{"formula": "CoZn2Te3", "sg": "Imm2", "xc": "DFT-PBE", "magnetic moment [μB per atom]": 0.4}
{"formula": "CsSrClI2", "sg": "P4/mmm", "xc": "HSE06@PBE", "theoretical electronic band gap [eV]": 4.8}
{"formula": "orthorhombic Ni6PtFe", "sg": "Cmcm, orthorhombic", "case": "+1.5% (010) biaxial strain", "xc": "DFT-PBE", "electronic DOS in a window of about ±0.4 eV centered on the Fermi energy [states/eV per atom]": 1.138, "near-EF spin polarization [%]": -58.11, "maximum atom-resolved spin moment [μB]": 2.876}
{"formula": "kesterite-type SnZnCu2S4", "xc": "PET-OMat-S (machine-learned potential)", "cell volume per atom [Å^3/atom]": 20, "experiment": "volume 20.02 Å³/atom (293 K, diffraction)"}
{"formula": "Cd2AlNbS6", "sg": "R3", "case": "-0.75% biaxial strain in the (11-20) plane", "xc": "DFT-PBE", "lattice strain Δd/d0 of the (11-20) planes [%]": 0.548}
{"formula": "double perovskite WCoSr2O6", "sg": "I4/m, tetragonal", "xc": "rSCAN", "remark": "doubtful", "electronic DOS in a window of about ±0.2 eV centered on the Fermi energy [states/eV per atom]": 0.126, "near-EF spin polarization [%]": -99.99}
{"formula": "orthorhombic ordered W0.5Mo0.5O3", "sg": "Cmm2, orthorhombic", "case": "Cmm2 configuration 1 as starting geometry", "xc": "DFT-PBE", "remark": "doubtful", "directionally averaged hole effective mass (harmonic mean) [m_e]": 1.817}
{"formula": "GaAlSb2", "sg": "R3m", "xc": "DFT-PBEsol", "theoretical smallest direct gap [eV]": 0.278}
{"formula": "orthorhombic ordered SnS0.8Se0.2", "sg": "Immm, orthorhombic", "case": "+2% (001) biaxial strain", "xc": "DFT (LDA)", "strain energy [meV per atom]": 6.776, "⟨σ∥⟩ (tension positive) [GPa]": 2.242}
{"formula": "cubic Fe2CoO4", "sg": "Fd-3m, cubic", "case": "at p = 5 GPa", "xc": "DFT (LDA)", "electronic DOS in a window of about ±0.4 eV centered on the Fermi energy [states/eV per atom]": 0.905, "near-EF spin polarization [%]": -85.67, "maximum atom-resolved spin moment [μB]": 2.081}
{"formula": "orthorhombic Ti2N2O", "sg": "Cmc21, orthorhombic", "xc": "vdW-DF-cx", "theoretical smallest direct gap [eV]": 2.161}
{"formula": "orthorhombic Si2CSn", "sg": "Pmm2, orthorhombic", "case": "at p = 9 GPa", "xc": "DFT-PBE", "theoretical electronic band gap [eV]": 0.0}